Simulation summary

We ran r2SCAN+rVV10 on CrNiF6 (R-3) and found that its maximum local spin moment is 1.823 μB.
We ran r2SCAN+rVV10 on CoPtBr6 (C2/m) (spins ferromagnetic) and found that its maximum local spin moment is 2.569 μB.
When MnRe2O8 (P-3m1) is calculated with r2SCAN+rVV10 (remark: not the ground state), the maximum local spin moment is 4.279 μB.
We ran HSE06+D3(BJ) on VW3S2Se6 (P-6m2) and found that its maximum local spin moment is 1.267 μB.
We ran rev-vdW-DF2 on MnGeO2 (Cmc21) (+2% biaxial strain in the (010) plane, other dimensions held) and found that its maximum local spin moment is 4.138 μB, its strain energy per atom is 3.156 meV/atom and its average in-plane stress (tensile positive) is 2.092 GPa.
We ran DFT-HSE06 on Sr2FeMoO6 (P4/mmm) (ordered, space group P4/mmm, 67% unlike pairs) (remark: doubtful) and found that its maximum local spin moment is 4.141 μB.
When BaCu3O4 (Cmmm) (uniaxial [100] strain of -1.5%) is calculated with DFT-PBEsol (remark: doubtful), the maximum local spin moment is 0.177 μB and the strain energy per atom is 2.114 meV/atom.
When Li2MnCl4 (I-4) (↑↑ spin arrangement) is calculated with DFT-PBEsol, the maximum local spin moment is 4.336 μB.
When Na2TiFCl4 (P4/mmm) is calculated with DFT-HSE06, the maximum local spin moment is 0.881 μB.
We ran TASK on Cu2FeSiSe4 (Pmn2_1) (remark: not the ground state) and found that its maximum local spin moment is 3.370 μB.
When K2RuI6 (Fm-3m) is calculated with DFT (LDA), the maximum local spin moment is 1.248 μB.
We ran WC on Ba2EuSb2 (P-3m1) and found that its maximum local spin moment is 6.852 μB.
We ran HISS on NaCrSe2 (P-3m1) and found that its maximum local spin moment is 3.149 μB. Measurements on NaCrSe2 (R-3m) find an ordered moment of 2.3 μB (for Cr, neutron diffraction).
We ran PBEsol+U on TlCrF6 (R-3) and found that its maximum local spin moment is 2.940 μB.
We ran r2SCAN+rVV10 on VTe2 (P6_3mc) (under 1 GPa) (remark: doubtful) and found that its maximum local spin moment is 1.571 μB.
When CaCu2VS4 (I-42m) (under 3 GPa) is calculated with DFT-HSE06, the maximum local spin moment is 1.093 μB.
When Nb2MnTe4 (C2/m) (magnetic ordering: UUD) is calculated with DFT-PBEsol, the maximum local spin moment is 3.669 μB, the ΔE vs. the calculation with initially parallel spins is -16.05 meV per Mn atom, the near-Fermi-level density of states (DOS, window half-width ≈ 0.4 eV) is 0.560 states/eV per atom and the spin polarization near EF is -1.98 %.
We ran HSE06+D3 on C4H12CuN2O4 (P2_1/c) and found that its maximum local spin moment is 0.691 μB.
We ran DFT-PBEsol on CsGdS2 (P6_3/mmc) and found that its maximum local spin moment is 6.776 μB.
When double perovskite LiLa2RuO6 (uniaxial [100] strain of +1%) is calculated with DFT-r2SCAN, the maximum local spin moment is 2.017 μB, the strain energy per atom is 0.529 meV/atom and the uniaxial stress (tension positive) is 1.523 GPa. Measurements on unstrained LiLa2RuO6 (P21/c) find an ordered moment of 2.2 μB (for Ru, give or take 0.2, by neutron diffraction).
We ran DFT-HSE06 on Ta2VSnSe8 (P3m1) (-3% uniaxial deformation along [11-20], cell otherwise fixed) and found that its maximum local spin moment is 1.733 μB.
When C10H12Br2CuN4O2 (P-1) (under 4 GPa) is calculated with r2SCAN+D3(BJ)-ATM, the maximum local spin moment is 0.551 μB.
When CoPt7 (Fm-3m) is calculated with DFT (LDA), the maximum local spin moment is 2.035 μB, the magnetocrystalline anisotropy per atom (positive favours an easy axis over an easy plane) is 0.000 meV/atom, the uniaxial magnetocrystalline anisotropy constant Ku (positive for easy axis) is 0.000 MJ/m³, the orbital contribution to the magnetic moment of the most magnetic element is 0.007 μB, the VRH Poisson's ratio is 0.356 and the polycrystalline longitudinal sound velocity is 4.525 km s⁻¹.
When CoAu7Si2 (I4/mmm) (at the lattice parameters of CoPt7Si2) is calculated with DFT (LDA), the maximum local spin moment is 1.528 μB.
We ran r2SCAN-L on Rb2MgMnF6 (Fm-3m) (spins ferromagnetic) and found that its maximum local spin moment is 4.609 μB.
We ran revPBE0 on Cs4IrS4 (C2/m) (uniaxial [100] strain of -1.5%) (remark: not the ground state) and found that its maximum local spin moment is 1.494 μB.
We ran DFT-PBEsol on NdPd2Sn2 (I4/mmm) and found that its maximum local spin moment is 3.180 μB.
We ran Hartree-Fock on CrAlF6 (Fm-3m) (at the lattice parameters of MoAlF6) and found that its maximum local spin moment is 2.923 μB.
When MnCN2 (P-6m2) is calculated with HSEsol, the maximum local spin moment is 4.496 μB.
When YbFe2O4 (R-3m) is calculated with DFT-HSE06 (remark: 4f moments left out), the maximum local spin moment is 4.129 μB.
When Ti2Re2S3Te5 (P3m1) is calculated with rVV10 (remark: doubtful), the maximum local spin moment is 0.530 μB.
When Sr3Au2Fe2O5Se2 (I4/mmm) is calculated with DFT-HSE06, the maximum local spin moment is 4.193 μB.